DFT results

According to MACE-MPA-0 (machine-learned potential), the titanium tantalum nitride TiTaN2 (R-3m) (remark: without LO-TO splitting) has a maximum zone-center phonon frequency (no LO-TO splitting) of 499 cm^-1.

According to DFT-PBEsol, the titanium tungsten carbide TiWC (P3m1) ((10-10) in-plane biaxial strain of -2%) has a mean atomic volume of 12.0 Å^3/atom.

At the r2SCAN+rVV10 level, PbSn3O8 (Cmmm) shows a minimum optical phonon frequency ω_min at the Γ point (imaginary modes negative) of 92.21 cm^-1.

At the HSE06@PBE level, the thallium zinc zirconium sulfide Tl2ZnZrS4 (C2/m) ((001) in-plane biaxial strain of +2%) shows a theoretical smallest valence-to-conduction band gap at the same k-point of 1.988 eV.

According to DFT-r2SCAN, Bi2STe2 (R-3m) ((0001) in-plane biaxial strain of +0.8%) has a theoretical smallest valence-to-conduction band gap at the same k-point of 0.237 eV. Experiment gives unstrained Bi2STe2 (R-3m) a band gap of 0.22 eV (polycrystal, from the Seebeck coefficient against temperature).

According to AM05, the magnesium scandium aluminum oxide MgScAlO4 (R3m) has a theoretical smallest valence-to-conduction band gap at the same k-point of 4.408 eV.

At the DFT-PBE level, CN2Ta2V (Amm2) shows a ΔEf of -0.85 eV atom⁻¹.

According to GFN1-xTB (tight binding), rock-salt NV has a mean atomic volume of 8.3 Å^3/atom. Experiment gives it a volume of 8.82 Å³/atom (293 K, diffraction).

According to WC, FeCo3PtNi3 intermetallic (P-4m2) has a D(E) averaged from about 0.2 eV below to about 0.2 eV above EF of 1.125 states/eV per atom, a spin polarisation near the Fermi level of -58.06 % and a largest local magnetic moment (spin contribution) of 2.664 Bohr magnetons.

At the DFT-PBE level, BiGe2LiO6 (P4/mmm) shows a mean atomic volume of 10.9 Å^3/atom.

According to DFT-PBEsol, SmLaRh2Pt2 intermetallic (Imm2) has a unit-cell parameter a of 5.367 Å, a lattice parameter b of 5.406 Å, a lattice parameter c of 7.616 Å, a D_calc of 13.30 g/cm^3 and a ⟨dNN⟩ of 2.838 Å.

At the PET-OMat-S (machine-learned potential) level, the hafnium tin sulfide HfSnS4 (Cmmm) shows a mean atomic volume of 23.4 Å^3/atom.

According to optB88-vdW, the niobium tungsten molybdenum sulfide NbWMo2S8 (Pmm2) ((010) in-plane biaxial strain of -2%) has a D(E) averaged from about 0.4 eV below to about 0.4 eV above EF of 0.235 states/eV per atom.

According to PET-OMat-S (machine-learned potential), Sn3Ge2Si (P3m1) has a bulk modulus K of 45 GPa.

According to DFT-PBEsol, a sheet of molybdenum rhenium sulfide MoReS4 has a unit-cell parameter a of 3.086 Å, a lattice parameter b of 5.459 Å, a ⟨dNN⟩ of 2.378 Å and a height difference Δz between the highest and lowest atoms of 3.293 Å.

According to DFT-PBEsol, the barium palladium nickel arsenide BaPdNiAs2 (I-4m2) ((110) in-plane biaxial strain of +1%) has a mean atomic volume of 20.7 Å^3/atom.

According to DFT-r2SCAN, ordered MgS0.5Se0.5 (P4/mmm) (ε_[110] = -0.75%, uniaxial) has a mh* (harmonic average over directions) of 0.458 m0, a strain energy per atom of 0.426 meV atom⁻¹ and a uniaxial tensile stress (negative in compression) of -0.932 GPa.

According to SevenNet-0 (machine-learned potential), the indium cobalt antimonide InCo2Sb (P-6m2) (remark: doubtful: it relaxed to a cell whose proportions differ from the given one's by over 8%) has a bulk modulus K of 118 GPa.

According to PET-MAD-S 1.6 (machine-learned potential), the aluminum gallium phosphide Al5GaP6 (P31m) has a ΔEf of -0.69 eV atom⁻¹.

At the DFT-PBEsol level, the titanium niobium oxide TiNbO4 (Cmmm) shows a unit-cell parameter a of 6.621 Å, a lattice parameter b of 6.758 Å, a lattice parameter c of 2.952 Å, a D_calc of 5.148 g/cm^3 and a ⟨dNN⟩ of 1.981 Å.

According to DFT-PBEsol, a sheet of Bi2GeSeTe3 (remark: doubtful) has an ionisation energy of 4.52 eV.

At the DFT-r2SCAN level, the sodium manganese tantalum oxide Na2Mn3TaO8 (R-3m) (remark: not the ground state) shows a D(E) averaged from about 0.4 eV below to about 0.4 eV above EF of 0.368 states/eV per atom, a spin polarisation near the Fermi level of 99.98 % and a largest local magnetic moment (spin contribution) of 3.804 Bohr magnetons.

According to DFT-PBE, In (I4/mmm) has a bulk modulus K of 35 GPa. When it is measured, the bulk modulus is 41.1 GPa (fct).

According to SevenNet-l3i5+D3(BJ) (machine-learned potential), Hf4S7Se (P3m1) has a ΔEf of -1.66 eV atom⁻¹.

At the DFT (LDA) level, ordered SrBr1.5I0.5 (P-6m2) ((10-10) in-plane biaxial strain of +2.25%, no out-of-plane cell relaxation) shows a minimum optical phonon frequency ω_min at the Γ point (imaginary modes negative) of 16.96 cm^-1, a ⟨ε∞⟩ of 2.796 and an isotropically averaged refractive index n(λ → ∞) of 1.672.

According to rVV10, ordered WS0.5Se0.75Te0.75 (P3m1) has a ΔEf of -0.34 eV atom⁻¹.

According to PET-OMat-S (machine-learned potential), the ruthenium cobalt nickel silicide RuCoNiSi6 (I4mm) has a ΔEf of -0.38 eV atom⁻¹.

According to PET-MAD-S 1.6 (machine-learned potential), BaCl2Na4S2 (P4/mmm) has a ΔEf of -1.73 eV atom⁻¹.

According to DFT-PBEsol, Ag4Bi (Ccce) (at 1 GPa) has a theoretical E_gap of 0.00 eV.

According to rev-vdW-DF2, the scandium bismuth telluride Sc2Bi2Te3 (R-3m) has a D(E) averaged from about 0.2 eV below to about 0.2 eV above EF of 1.087 states/eV per atom.

At the PET-OMAD-S (machine-learned potential) level, N2SiZn (P3m1) (4.5 GPa) shows a minimum optical phonon frequency ω_min at the Γ point (imaginary modes negative) of 172.2 cm^-1.

At the DFT-PBEsol level, LiScTe2 (R-3m) shows a ΔEf of -1.19 eV atom⁻¹.